At the GGA-PBEsol level, AlNiZn [Imma, no. 74] (under 3 GPa) shows a volume per atom of 12.6 Å3/atom.

At the GGA-PBEsol level, Ru3VO6 [R3, no. 146] (remark: doubtful) shows a volume per atom of 9.9 Å3/atom.

At the MACE-MPA-0 (machine-learned potential) level, α-gallium oxide [R-3c, no. 167] (+1.6% biaxial strain parallel to (0001)) shows a volume per atom of 10.2 Å3/atom. Experiment gives unstrained Ga2O3 (C2/m) a volume of 10.44 Å³/atom (273 K, diffraction).

According to GGA-PBEsol, MnFeNi2 [I-4m2] (+0.75% uniaxial strain along [100]) (remark: not the ground state; doubtful: the cells may be in different spin or electronic states, so their differences needn't come from the stated change) has a volume per atom of 11.2 Å3/atom.

According to GGA-PBEsol, TiW2 [P-3m1, no. 164] has a volume per atom of 15.6 Å3/atom.

According to PET-MAD-S 1.6 (machine-learned potential), ZrTiC2 [P4/mmm] has a volume per atom of 11.8 Å3/atom.

According to GGA-PBE, GeSiCSn [Pmm2, no. 25] (under 16 GPa) has a volume per atom of 16.1 Å3/atom.

At the GGA-PBE level, Na2Sn2O3 [R-3m, no. 166] shows a volume per atom of 18.8 Å3/atom.

At the rigid-ion Morse (force field) level, BaSr2Sn3O9 [P-3m1, no. 164] shows a volume per atom of 13.7 Å3/atom.

According to PET-OMat-S (machine-learned potential), NbWO5 [I4mm, no. 107] (under 2 GPa) has a volume per atom of 18.9 Å3/atom.

At the MACE-MPA-0 (machine-learned potential) level, ordered RuGe0.5Si0.5 [P4/mmm, no. 123] (-2% biaxial strain parallel to (110)) shows a volume per atom of 13.0 Å3/atom.

According to SevenNet-0 (machine-learned potential), La2MoN2O2 [P-6m2] (at 6 GPa) has a volume per atom of 15.1 Å3/atom.

At the rigid-ion Morse (force field) level, SnGe2SiO8 [C2/m, no. 12] (-0.5% biaxial strain parallel to (001)) shows a volume per atom of 9.7 Å3/atom.

According to GGA-PBE, B2 ruthenium aluminide (-0.5% biaxial strain parallel to (111)) has a volume per atom of 13.5 Å3/atom. When unstrained RuAl (Pm-3m) is measured, the volume is 13.39 Å³/atom (diffraction).

According to RPBE, ZnSiCS [P3m1, no. 156] has a volume per atom of 14.7 Å3/atom.

According to PET-OMat-S (machine-learned potential), GaAl4P4As [R3m, no. 160] (under 6 GPa) has a volume per atom of 20.0 Å3/atom.